Calculated properties

HfWS₅ in I4mm, tetragonal by DFT-PBE → ρ 3.545 g/cm3, average distance from each atom to its closest neighbor 2.295 Å, cell length a 6.509 Å, lattice parameter c 11.56 Å, average distance from the S site to its 2 nearest neighbors 2.361 Å
Y₂O₃ in R3̄c, rhombohedral, biaxial ε∥ = +0.75%, (0001) plane by DFT-PBEsol (remark: doubtful) → harmonic average of the effective mass of holes over crystal directions 2.181 m_e
HfTiVCo9 in R3m by DFT-PBE → maximum local spin moment 1.150 μ_B
Ga2SeS in Pmn21 by DFT-PBEsol (remark: doubtful) → average distance from each atom to its closest neighbor 2.393 Å, unit-cell parameter b 9.805 Å, lattice parameter c 4.608 Å
Ba₂CuTe₃ in P6̄, hexagonal by DFT-PBEsol → density of states within about 0.2 eV of the Fermi energy 0.937 states/eV per atom
CoNi₅Cu₂Al₈ in Cmmm, orthorhombic by DFT-PBEsol → density of states within about 0.4 eV of the Fermi energy 0.399 states/eV per atom
ordered Hf₀.₂Zr₀.₈N in I4/m, tetragonal, biaxial ε∥ = +3.6%, (100) plane by MACE-MPA-0 (machine-learned potential) → strain energy 43.74 meV/atom, average in-plane stress (tensile positive) 14.87 GPa
AlNbCSi in R3m, rhombohedral by SevenNet-l3i5 (machine-learned potential) (remark: doubtful: it relaxed to a cell whose proportions differ from the given one's by over 8%) → elastic constant C44 38.54 GPa, ν_VRH 0.363, polycrystalline P-wave velocity 7.003 km/s, polycrystalline shear wave velocity 3.247 km/s, Debye temperature from elastic constants 460.2 K
fluorite-type CoSi2 in Fm-3m, -3% biaxial strain in the (001) plane by DFT-PBE → V/N 12.6 Å3/atom; vs measured: unstrained CoSi2 (Fm-3m): volume 12.87 Å³/atom (diffraction)
GeC₃ in Pmm2, orthorhombic, with the lattice vectors of SiC₃ by PBE+D3(BJ) → average distance from each atom to its closest neighbor 1.506 Å, average distance from the Ge site to its 3 nearest neighbors 1.786 Å
BePbSSe in R3m, rhombohedral by DFT-r2SCAN (remark: doubtful: it includes the strain energy of another functional's geometry) → formation energy -0.62 eV/atom
beta-InSe in P63/mmc by PBE+D3(BJ) → V/N 29.4 Å3/atom
cubic V₄GaS₈, uniaxial strain ∥ [001]: -1.2% by DFT-PBE (remark: doubtful: the average over energy may be far from the value at the Fermi level itself, and can even change the other way) → density of states within about 0.4 eV of the Fermi energy 0.406 states/eV per atom, degree of spin polarisation around EF -26.59 %
In3GaN4 in P3m1 by DFT-r2SCAN (remark: without LO-TO splitting) → highest phonon wavenumber at q = 0 (without LO–TO splitting) 670 cm⁻¹
Ta in Fm-3m by DFT (LDA) → V/N 17.6 Å3/atom; vs measured: Ta (P-421m): volume 18.44 Å³/atom (295 K, diffraction)
Al₃PAs₂ in Imm2, orthorhombic by B3LYP → computed smallest valence-to-conduction band gap at the same k-point 2.952 eV
Zr₂CP in P4/mmm, tetragonal by DFT-PBEsol (remark: without LO-TO splitting) → highest phonon wavenumber at q = 0 (without LO–TO splitting) 452 cm⁻¹
ZrTiGeSi3 in C2, -3% biaxial strain in the (001) plane by DFT-PBE → V/N 15.1 Å3/atom
ordered PbHf₀.₅Zr₀.₅O₃ in I4mm, tetragonal, biaxial ε∥ = +1%, (110) plane by DFT-PBEsol → V/N 14.4 Å3/atom
B₂AsSb in P4̄m2, tetragonal, biaxial ε∥ = +1%, (001) plane by WC (remark: without LO-TO splitting) → highest phonon wavenumber at q = 0 (without LO–TO splitting) 661 cm⁻¹
HfNbTi₂O₈ in P422, tetragonal, biaxial ε∥ = -0.8%, (100) plane by DFT-PBEsol (remark: doubtful: the cells may differ in a second way, such as a distortion that only some of them made, so their differences needn't come from the stated change) → V/N 10.0 Å3/atom
VRuSi in F4̄3m, cubic by DFT-PBEsol → elastic constant C44 46.78 GPa, ν_VRH 0.409, polycrystalline P-wave velocity 6.162 km/s, polycrystalline shear wave velocity 2.418 km/s, Debye temperature from elastic constants 330.1 K
HgS in P6₃mc, hexagonal, biaxial ε∥ = +2.25%, (0001) plane by DFT-PBEsol (remark: without LO-TO splitting) → highest phonon wavenumber at q = 0 (without LO–TO splitting) 274 cm⁻¹; vs measured: unstrained HgS (cinnabar, P3121): highest zone-centre phonon 347.6 cm⁻¹ (powder, Raman spectroscopy)
Zn3SeTe2 in I-4m2, -1.2% uniaxial strain along [001] by DFT-PBEsol → cell length a 4.217 Å, lattice parameter c 17.48 Å, ρ 5.666 g/cm3, average distance from each atom to its closest neighbor 2.544 Å, d_min(Zn–first shell) 2.483 Å, longest center-to-vertex distance in the Zn coordination polyhedron 2.605 Å
ZrSSe in C2/m, -0.75% uniaxial strain along [010] by PBE+D3(BJ) → lowest optical phonon frequency at Γ (imaginary shown as negative) 65.84 cm⁻¹
In₂AlAsSb₂ in Pm, monoclinic, biaxial ε∥ = +0.5%, (010) plane by DFT-PBE → cell length a 7.819 Å, unit-cell parameter b 4.463 Å, lattice parameter c 11.06 Å, ρ 4.947 g/cm3, average distance from each atom to its closest neighbor 2.676 Å, d_min(Al–first shell) 2.600 Å
rhombohedral Al₄C₃ in R3̄m, rhombohedral, +3% (0001) biaxial strain, out-of-plane dimension fixed by DFT (LDA) → harmonic average of the effective mass of holes over crystal directions 0.770 m_e, strain energy 26.94 meV/atom, average in-plane stress (tensile positive) 12.15 GPa
Pb₂SnS₃ in P3̄m1, trigonal by DFT-HSE06 → computed energy gap 0.32 eV
Nb₂O₃Se in P3m1, trigonal by PBE+D3(BJ) → ρ 6.135 g/cm3, average distance from each atom to its closest neighbor 2.167 Å, cell length a 3.059 Å, lattice parameter c 10.45 Å, average distance from the O site to its 3 nearest neighbors 2.092 Å
Ta₂Se₅ in Cmmm, orthorhombic by LAK (remark: doubtful: the average over energy may be far from the value at the Fermi level itself, and can even change the other way) → density of states within about 0.2 eV of the Fermi energy 0.559 states/eV per atom
HfSSe in P3m1, trigonal, +3% [11̄00]/[112̄0] shear strain by DFT (LDA) (remark: without LO-TO splitting) → highest phonon wavenumber at q = 0 (without LO–TO splitting) 312 cm⁻¹
AuCuIn2O4 in C2/m, -2.4% uniaxial strain along [100] by DFT-PBEsol → cell length a 11.80 Å, unit-cell parameter b 3.345 Å, lattice parameter c 5.756 Å, ρ 8.155 g/cm3, average distance from each atom to its closest neighbor 1.980 Å, d_min(In–first shell) 2.174 Å